{"compound": "cubic intermetallic Au2Pb", "space_group": "Fd-3m", "system": "+2% (001) biaxial strain", "method": "EAM (force field)", "volume [Å³/atom]": 21.3, "measured": "unstrained Au2Pb (Fd-3m): volume 20.75 Å³/atom (diffraction)"}
{"compound": "CsCl-type BeCo", "method": "DFT-LDA", "net magnetic moment [μB/atom]": 0.16}
{"compound": "orthorhombic Ti2N2O", "space_group": "Cmc2_1", "method": "GGA-PBE", "lowest optical phonon at the zone centre (negative if imaginary) [cm⁻¹]": 113.6}
{"compound": "orthorhombic ordered Al0.25In0.75N", "space_group": "Imm2", "method": "GFN1-xTB (tight binding)", "remark": "doubtful: it relaxed to a cell whose proportions differ from the given one's by over 8%", "volume [Å³/atom]": 15.1}
{"compound": "trigonal Al4TeSe2S", "space_group": "P3m1", "system": "lattice parameters set to Ga4TeSe2S values", "method": "SevenNet-l3i5+D3(BJ) (machine-learned potential)", "remark": "without LO-TO splitting", "highest zone-center phonon frequency [cm-1]": 512}
{"compound": "tetragonal BiPb2NbO6 (bismuth lead niobium oxide)", "space_group": "P4/mmm", "method": "GGA-PBE", "density of states within about 0.2 eV of the Fermi level [states/eV per atom]": 0.193}
{"compound": "cubic Ba2ZnTeO6", "space_group": "Fm-3m", "method": "PET-OMat-S (machine-learned potential)", "shear modulus (Hill average) [GPa]": 48.86, "Young's modulus (Hill average) [GPa]": 128.1, "elastic constant C11 [GPa]": 144.5, "elastic constant C12 [GPa]": 97.15, "elastic constant C44 [GPa]": 79.02, "Poisson's ratio (Hill average)": 0.311}
{"compound": "rhombohedral ordered In0.5Ga0.5P", "space_group": "R3m", "system": "-1% (0001) biaxial strain", "method": "vdW-DF-cx", "calculated band gap [eV]": 0.70, "measured": "unstrained In0.5Ga0.5P (phase not stated): band gap 1.8 eV"}
{"compound": "monoclinic Hg2OI", "space_group": "C2/c", "system": "under uniaxial strain of +0.8% in the [100] direction", "method": "DFT-LDA", "energy relative to the unstrained cell [meV/atom]": 0.292, "uniaxial stress, positive in tension [GPa]": 0.493}
{"compound": "orthorhombic intermetallic Co3Cu3Sn2", "space_group": "Pmm2", "method": "SevenNet-0 (machine-learned potential)", "shear modulus (Hill average) [GPa]": 30.36, "Young's modulus (Hill average) [GPa]": 84.46, "Poisson's ratio (Hill average)": 0.391, "longitudinal speed of sound in a polycrystal [km/s]": 4.271, "transverse speed of sound in a polycrystal [km/s]": 1.807, "elastic Debye temperature [K]": 255.4}
{"compound": "MnFe2Pt2Ni7", "space_group": "Pmm2", "method": "PET-OMat-S (machine-learned potential)", "volume [Å³/atom]": 12.0}
{"compound": "hexagonal close-packed Ir", "method": "PW91", "density of states within about 0.2 eV of the Fermi level [states/eV per atom]": 1.209, "mean Fermi velocity [10⁵ m/s]": 5.487}
{"compound": "BaCaC2O6", "space_group": "R-3m", "method": "WC", "remark": "doubtful: it includes the strain energy of another functional's geometry", "formation energy [eV/atom]": -2.31}
{"compound": "CdI2-type PtSe2", "method": "rev-vdW-DF2", "volume [Å³/atom]": 21.1, "measured": "volume 20.18 Å³/atom (diffraction)"}
{"compound": "trigonal Y2Sc3InN6 (yttrium scandium indium nitride)", "space_group": "P3m1", "method": "GGA-PBEsol", "volume [Å³/atom]": 12.4}
{"compound": "Hf2WMoO8", "space_group": "Cmmm", "method": "DFT-LDA", "net magnetic moment [μB/atom]": 0.16}
{"compound": "YCo2Si2", "space_group": "I4/mmm", "method": "vdW-DF2", "density of states within about 0.2 eV of the Fermi level [states/eV per atom]": 0.548}
{"compound": "orthorhombic ordered Ge0.5Si0.5O2", "space_group": "Cmmm", "system": "+2% (001) biaxial strain", "method": "GGA-PBEsol", "remark": "without LO-TO splitting", "highest zone-center phonon frequency [cm-1]": 835}
{"compound": "CaPbHf2O6", "space_group": "P4mm", "method": "GGA-PBEsol", "remark": "doubtful", "hole mass (harmonic mean over directions) [m_e]": 1.681}
{"compound": "monoclinic Pb4Cd4S7Se", "space_group": "Cm", "method": "PBE0@PBE", "calculated band gap [eV]": 2.61}
{"compound": "monoclinic Zr3VS8 (zirconium vanadium sulfide)", "space_group": "P2/m", "method": "r2SCAN+rVV10", "density of states within about 0.4 eV of the Fermi level [states/eV per atom]": 0.231, "spin polarisation near the Fermi level [%]": 80.39, "largest spin moment on one atom [μB]": 1.233}
{"compound": "trigonal Cu2ScAlO4 (copper scandium aluminum oxide)", "space_group": "P-3m1", "method": "GW (G0W0@PBE)", "calculated smallest direct gap [eV]": 3.603}
{"compound": "AsTe", "space_group": "Fm-3m", "system": "-1% biaxial strain in the (001) plane", "method": "revTPSS", "density of states within about 0.2 eV of the Fermi level [states/eV per atom]": 0.514, "mean Fermi velocity [10⁵ m/s]": 15.17, "energy relative to the unstrained cell [meV/atom]": 2.513, "mean in-plane stress, positive in tension [GPa]": -1.572}
{"compound": "orthorhombic ordered Sc0.625In0.375N", "space_group": "Pmm2", "system": "under uniaxial strain of +0.8% in the [010] direction", "method": "r²SCAN", "mean electron effective mass [m_e]": 0.38}